First-principles data

With optPBE-vdW, we obtain for Cd2STe [I-42d] (remark: without LO-TO splitting) a highest optical phonon frequency at Γ of 250 cm^-1.
In the lab, unstrained C (hexagonal graphite, P63/mmc) shows a highest zone-centre phonon of 1588 cm⁻¹ (infrared spectroscopy). Calculations on graphite (carbon) [P6₃/mmc] (+3.6% [112̄0]/[0001] shear strain) with LDA (remark: doubtful: the differences between the cells may be largely numerical noise or rounding; without LO-TO splitting) yield a highest optical phonon frequency at Γ of 1616 cm^-1.
Calculations on yttrium rhodium nickel boride (YRh₂NiB) [P4/mmm] with optB88-vdW yield a formation energy from the elements of -0.76 eV atom⁻¹.
Calculations on BaHfP2 [C2/m] with r²SCAN yield a DOS near E_F (about ±0.4 eV) of 0.150 states/eV per atom.
With CHGNet 0.3.0 (machine-learned potential), we obtain for the Hf-Sc-Co compound HfSc₃Co₂ [Fmm2] a highest Γ-point phonon frequency of the simulation cell of 173.3 cm^-1 and an alloy formation enthalpy from the I4/mcm parent compounds Sc₂Co and Hf₂Co of 12.30 meV atom⁻¹.
With HSE, we obtain for BAl3P3Sb [Amm2] a volume of 19.9 Å^3/atom.
Calculations on the Ba-Ag-Zn-Ga compound BaAgZn₂Ga [Imm2] (at 1 GPa) with AM05 yield a DOS near E_F (about ±0.2 eV) of 0.498 states/eV per atom.
Measurements on unstrained ZnS (phase not stated) find a band gap of 3.68 eV (300 K). Calculations on 10H-zinc sulphide (+0.75% isotropic strain within the (112̄0) plane) with HSE yield a calculated E_gap of 3.31 eV.
With r²SCAN+rVV10, we obtain for CoNiSn4 [P4/mmm] a formation energy from the elements of -0.10 eV atom⁻¹.
As measured, Gd2O2S (P-3m1) has an ordered moment of 6.78 μB (powder, for Gd, 1.8 K, magnetisation plateau above 12 T). Calculations on Gadox (GOS) with r²SCAN yield a maximum local spin moment of 6.923 μ_B.
Calculations on hafnium titanium tin oxide (HfTiSnO₆) [P312] (at 4.5 GPa) with r²SCAN yield a lattice constant a of 5.141 Å, a unit cell dimension c of 4.410 Å, a crystallographic density D_x of 7.257 g/cm³, a mean distance to the closest neighbouring atom of 1.982 Å, a minimum distance from Sn to its nearest neighbors of 2.078 Å and a distance from tin to the furthest atom in its first coordination sphere of 2.078 Å.
Calculations on SrLaAg2Sb2 [P-3m1] with r²SCAN yield a lowest optical phonon frequency at Γ (imaginary shown as negative) of 57.89 cm^-1.
Calculations on WTiS₂Se₂ [P6̄m2] (in the unit cell of WNbS₂Se₂) with optB88-vdW yield a DOS near E_F (about ±0.2 eV) of 0.189 states/eV per atom.
Calculations on the Mn-Ir compound MnIr₃ [P2/m] with r²SCAN yield a volume of 14.1 Å^3/atom.
Calculations on CaPtSiGe₂ [I4mm] (+2.4% (110) biaxial strain, out-of-plane dimension fixed) with HSE (remark: without LO-TO splitting) yield a highest optical phonon frequency at Γ of 336 cm^-1.
Calculations on titanium molybdenum nitride (TiMoN) [Imma] with r²SCAN yield a DOS near E_F (about ±0.2 eV) of 0.582 states/eV per atom, a ħω_p (directional average) of 3.891 eV and a direction-averaged resistivity scaling figure of merit (ρ_0λ) of 12.25 10⁻¹⁶ Ω m².